Computed values

| Compound | Space group | Theory | Result | experiment |
|---|---|---|---|---|
| orthorhombic ZrMo2O8 | #31 | r2SCAN | V/N 18.1 Å3/atom | volume 17.87 Å³/atom (diffraction) |
| tetragonal ordered In0.4Ga0.6As | #119 | PBEsol | formation enthalpy -0.25 eV atom⁻¹ | - |
| beta-Nb2C | - | HSE06 | V/N 13.8 Å3/atom | - |
| rhombohedral AgInSe2 | #166 | PBEsol | DOS within ~0.2 eV of EF 0.374 states/eV per atom; mean Fermi velocity ⟨vF⟩ 4.680 10⁵ m/s | - |